First-principles data

Ba2O (space group #164) by r2SCAN+rVV10 -> E_f -1.7 eV/atom
AlW3B3 (space group #63) by DFT-r2SCAN -> E_f -0.3 eV/atom
Al2LiNaTe4 (space group #82) by G0W0 with spin-orbit coupling -> calculated band gap Eg 3.7 eV
(NH4)3LiSn4F12 (space group P1), (110) surface by DFT-r2SCAN -> specific surface energy 0.1 J m⁻²
AlKP2(001) surface (space group #19) by DFT-r2SCAN -> specific surface energy 0.3 J m⁻²
Ru2HoB2 (space group #70) by DFT-r2SCAN (remark: 4f moments left out) -> magnetization M 0.0 μ_B/atom
Ca4Al6O14(100) surface (space group #42) by DFT-r2SCAN (remark: perhaps lowered by a distortion) -> specific surface energy 1.5 J m⁻²
Al2Mg2NaSbTe4 (space group #5) by r2SCAN+rVV10 -> compression modulus 38 GPa
copper(II) metavanadate (CuV2O6) (space group #60), (210) slab by r2SCAN+U+rVV10 -> specific surface energy 0.9 J m⁻²
Ni3SnGe2 (space group Immm) by DFT-r2SCAN -> magnetization M 0.0 μ_B/atom
CoCuO2 delafossite, spin polarisation off by r2SCAN+U -> V/N 10 Å3/atom; vs experiment: CoCuO2 (R-3m): volume 10.05 Å³/atom (diffraction)
FeAlAs2O8 (space group #5) by r2SCAN+U -> theoretical density 3.20 g/cc, energy relative to competing phases 29 meV per atom
Cu6GeSi2S9 (space group #1) by DFT-r2SCAN -> magnetization M 0.0 μ_B/atom
Sn2Zr(11-21) surface (space group #180) by DFT-r2SCAN -> energy of nitrogen adsorption with the regularized-restored SCAN (r²SCAN) functional -1.37 eV
AlZnNi2(210) surface (space group #225), spin polarisation off by DFT-r2SCAN -> electron work function 4.4 eV
SrCu16In8B7HSe31 (space group P1) by r2SCANh -> E_f -0.4 eV/atom
Cd2P2Se6 (space group C2/c) by r2SCAN+rVV10 -> magnetization M 0.0 μ_B/atom
V2GeAs3 (space group Cm) by DFT-r2SCAN -> G 82 GPa, Young's modulus E 195 GPa
Ag2TiAl (space group P4mm), (001) surface, slab: large by DFT-r2SCAN -> energy of oxygen adsorption with the regularized-restored SCAN (r²SCAN) functional 0.88 eV
MoZr9Sc2N12 (space group #12) by DFT-PBEsol -> G 160 GPa, Young's modulus E 400 GPa
W2Zn3TeO12 (space group #13) by DFT-HSE06 -> theoretical density 7.34 g/cc, energy relative to competing phases 13 meV per atom
Pt2W2Ta(001) surface (space group #123) by DFT-r2SCAN -> specific surface energy 2.3 J m⁻²
bixbyite aluminum(III) oxide (space group #206) by DFT-HSE06 -> calculated direct gap Eg^dir 7.35 eV; vs experiment: Al2O3 (α (sapphire), R-3c): band gap 8.8 eV
o-silicon diphosphide (space group #62) by the study of doping limits (r2SCAN+rVV10, against HSE06's band edges) -> p-type doping limit above the VBM 0.28 eV, n-type pinning energy below the CBM -0.65 eV, max(n-type doping limit below CBM, p-type doping limit above VBM) 0.28 eV
Zr2RhN2Se2 (space group #166) by DFT-r2SCAN -> compression modulus 146 GPa
PtLaN(103) surface (space group #131) by DFT-r2SCAN (remark: perhaps lowered by a distortion) -> specific surface energy 0.9 J m⁻²
AuNi4Ho(111) surface (space group #216) by DFT-r2SCAN (remark: on the Ni side of (111), with the saddle 0.03 eV below the gas) -> NH3 dissociation barrier starting from the gas-phase molecule at the r2SCAN level 0.00 eV
NiZnAg2O4 (space group #15) by DFT-r2SCAN -> magnetization M 0.0 μ_B/atom
FeHf3Si3 (space group #63) by DFT-r2SCAN -> mean energy for a set of vacant lattice sites 2.61 eV
Nb6AlBi (space group P4/mmm) by DFT-r2SCAN -> magnetization M 0.0 μ_B/atom
Bi2Pd (space group #225) by DFT-r2SCAN -> theoretical density 11.05 g/cc, energy relative to competing phases -15 meV per atom, cohesion energy 3.10 eV/atom, Fermi-level density of states 0.35 per eV per atom; vs experiment: Bi2Pd (froodite, C2/m): density 11.5 g/cm³ (synthetic, measured)
Ti2VMo3Os (space group Pnma) by DFT-r2SCAN -> V/N 15 Å3/atom